Calculated properties

| Compound | Symmetry | Case | Theory | Calculated band gap [eV] | measured |
|---|---|---|---|---|---|
| Zn<sub>4</sub>Se<sub>2</sub>TeS | No. 121 | - | DFT-r2SCAN | 1.88 | - |
| CdZnSSe | No. 156 | (11-20) surface, 6.1 Å thick film | PBE0@PBE | 3.81 | Cd0.5Zn0.5S0.5Se0.5 (wurtzite, P63mc): band gap 2.45 eV (film, 300 K, optical transmission) |